Relaxed structures from a DFT study of interstitial O in CdTe (F-43m)

They can include metastable forms and reference structures, such as a clean host or a free molecule. Learned potentials proposed many of the starting structures, and made any amorphous part.

A periodic cell (Cd27OTe27, charge -1, net moment 1 μB), relaxed in DD-RSH-CAM with forces of up to 0.13 eV/Å left:
55
Lattice="9.7754 0 -9.7754 0 9.7754 -9.7754 9.7754 9.7754 0" pbc="T T T"
Te 14.663 14.652 -18.114
Te 11.391 11.405 -17.921
Te 17.876 17.949 -17.918
Cd 9.806 13.064 -16.266
Cd 19.49 16.313 -16.283
Cd 15.976 13.207 -16.109
Cd 13.404 16.115 -16.083
Te 14.657 11.201 -14.664
Te 17.863 14.683 -14.656
Te 11.323 8.141 -14.626
Te 8.195 11.436 -14.617
Te 11.448 14.67 -14.64
O 14.711 14.701 -14.631
Te 14.65 18.16 -14.636
Cd 13.4 13.231 -13.209
Cd 15.961 16.151 -13.181
Cd 12.999 6.528 -13.028
Cd 19.49 13.065 -13.028
Cd 9.808 16.301 -13.02
Cd 9.76 9.795 -12.882
Te 8.031 8.072 -11.472
Te 11.49 11.495 -11.475
Te 11.321 4.928 -11.406
Te 14.605 8.159 -11.383
Te 4.897 11.412 -11.378
Te 17.878 11.414 -11.387
Te 8.192 14.648 -11.404
Te 11.396 17.949 -11.38
Te 14.644 14.685 -11.176
Cd 9.742 0.023 -9.767
Cd 12.956 3.262 -9.848
Cd 6.597 9.788 -9.76
Cd 12.891 9.785 -9.751
Cd 9.763 12.913 -9.772
Cd 6.545 3.265 -9.665
Cd 3.177 6.554 -9.669
Cd 9.763 6.678 -9.746
Te 8.19 4.926 -8.107
Te 4.895 8.157 -8.132
Te 14.603 11.409 -8.144
Te 8.053 11.476 -8.061
Te 11.313 14.646 -8.124
Te 11.504 8.053 -8.026
Cd 9.764 9.768 -6.633
Cd 6.547 0.126 -6.518
Cd 6.506 6.524 -6.487
Cd 3.18 9.706 -6.525
Cd 12.992 13.057 -6.502
Te 4.863 4.886 -4.872
Te 8.186 8.129 -4.891
Te 11.311 11.431 -4.906
Cd 3.179 0.124 -3.226
Cd 6.516 3.282 -3.243
Cd 6.548 9.698 -3.219
Cd 6.547 6.553 -0.075
